First-principles data

Task: estimate the DFT (PBEsol) result for PbGe₅ (space group P2₁) (+2% biaxial strain parallel to (001)).
Answer: volume per atom 23 Å^3/atom

Task: estimate the MACE-MPA-0 (machine-learned potential) result for Sn₄CGe₃ (space group Amm2).
Answer: volume per atom 26 Å^3/atom

Q: What does rigid-ion Morse (force field) give for Mg₂ZnO₃ (space group P-3m1) ([0001] axis strained uniaxially by -0.8%)?
A: The volume per atom is 9 Å^3/atom.

Q: What does PBE+D3(BJ) give for TiSnS₄ (space group P3m1)?
A: The volume per atom is 21 Å^3/atom.

Q: What does DFT (PBEsol) give for 24R-SiC?
A: The volume per atom is 10 Å^3/atom.
As measured, SiC (R3m) has a volume of 10.37 Å³/atom (24-layer polytype, diffraction).

Task: estimate the DFT-LDA result for Pt₄InGa (space group P-6m2).
Answer: volume per atom 15 Å^3/atom

Task: estimate the DFT-LDA result for CaHfCo₅Ni₅ (space group Cmm2) ([010] axis strained uniaxially by -2.4%).
Answer: volume per atom 12 Å^3/atom

Task: estimate the DFT (PBE) result for CoAg (space group P-6m2) ([11-20] axis strained uniaxially by -2%).
Answer: volume per atom 15 Å^3/atom

Q: What does PET-OMat-S (machine-learned potential) give for Cr₃MnGaIn (space group P4mm)?
A: The volume per atom is 13 Å^3/atom.

Q: What does SevenNet-l3i5 (machine-learned potential) give for Au₂BiScO₄ (space group P-3m1) (-1.5% biaxial strain parallel to (0001))?
A: The volume per atom is 16 Å^3/atom.

Q: What does DFT (PBEsol) give for Na3AsSe3 (space group P213) (+2.4% biaxial strain in the (001) plane)?
A: The volume per atom is 25 Å^3/atom.

Q: What does PET-OMat-S (machine-learned potential) give for Zn₅STe₄ (space group R3m) (+1.2% biaxial strain parallel to (0001))?
A: The volume per atom is 28 Å^3/atom.

Q: What does MACE-MPA-0+D3(BJ) (machine-learned potential) give for Ga₄AsSb₃ (space group R3m) (+3% biaxial strain parallel to (0001))?
A: The volume per atom is 28 Å^3/atom.

Task: estimate the PET-OMAD-S (machine-learned potential) result for HfTaNb₂N₄ (space group P2/m) (at 10 GPa).
Answer: volume per atom 10 Å^3/atom

Task: estimate the MS2 result for Mg₄HfTiS₈ (space group P222₁).
Answer: volume per atom 21 Å^3/atom

Task: estimate the GFN1-xTB (tight binding) result for GeSi₄ (space group R3m).
Answer: volume per atom 22 Å^3/atom

Task: estimate the DFT (PBEsol) result for LiCrTiO₄ (space group Imma) (+2.4% biaxial strain parallel to (010)).
Answer: volume per atom 10 Å^3/atom

Task: estimate the DFT (PBEsol) result for Sc₂AlP₃ (space group P-6m2) (at 5 GPa).
Answer: volume per atom 17 Å^3/atom

Q: What does PBE+D3(BJ) give for Al₂AsSb (space group P-4m2)?
A: The volume per atom is 26 Å^3/atom.

Q: What does CHGNet 0.3.0 (machine-learned potential) give for HfZr₅N₆ (space group C2/m)?
A: The volume per atom is 12 Å^3/atom.

Q: What does PBEsol+D3 give for CdMgTe₂ (space group P3m1)?
A: The volume per atom is 33 Å^3/atom.

Task: estimate the DFT (r2SCAN) result for YScAlN₃ (space group Imm2) (+1.2% biaxial strain parallel to (001)).
Answer: volume per atom 12 Å^3/atom

Q: What does PET-OMAD-S (machine-learned potential) give for SrGa₄ (space group I4/mmm)?
A: The volume per atom is 21 Å^3/atom.
Experiment gives it a volume of 21.22 Å³/atom (120 K, diffraction).

Task: estimate the PET-MAD-S 1.6 (machine-learned potential) result for CaSO₄ (space group F-43m) ([111] axis strained uniaxially by +1%).
Answer: volume per atom 25 Å^3/atom
Experimentally, unstrained CaSO4 (Cmcm) has a volume of 12.73 Å³/atom (diffraction).